PET-OMAD-S (machine-learned potential) gives In$_2$S$_3$ (diindium trisulfide) (Cc) (remark: without LO-TO splitting) a highest optical phonon frequency at Γ of 334 cm-1. As measured, In2S3 (beta, I41/amd) has a highest zone-centre phonon of 368 cm⁻¹ (300 K, Raman).
PET-OMat-S+D3(BJ) (machine-learned potential) gives wurtzite BP (P63mc) a minimum optical phonon frequency ω$_{min}$ at the Γ point (imaginary modes negative) of 210.9 cm-1, a lattice thermal conductivity at 300 K, averaged over x, y and z of 420.5 W/mK, a lattice contribution to the thermal conductivity normal to the c axis at 300 K of 443.6 W/mK, a κ$_L$ along the c axis at 300 K of 374.4 W/mK and an orientation-averaged phonon thermal conductivity at 300 K for isotopically pure material of 462.0 W/mK. Experimentally, BP (F-43m) has a thermal conductivity of 540 W/(m K) and a thermal conductivity of 350 W/(m K) (300 K). Experimentally, BP (cubic, F-43m) has a thermal conductivity of 500 W/(m K) (298 K).
DFT (r2SCAN) predicts that TaVMoC2 (R3m) has a K$_0$ of 280 GPa.
MACE-MPA-0 (machine-learned potential) gives ZrSiC2 (R3m) (remark: doubtful: the cell is unstable against strain in DFT) an elastic constant C$_{11}$ of 110.5 GPa, an elastic constant C$_{12}$ of 184.4 GPa, an elastic constant C$_{13}$ of 93.25 GPa, an elastic constant C$_{33}$ of 237.9 GPa and an elastic constant C$_{44}$ of -4.27 GPa.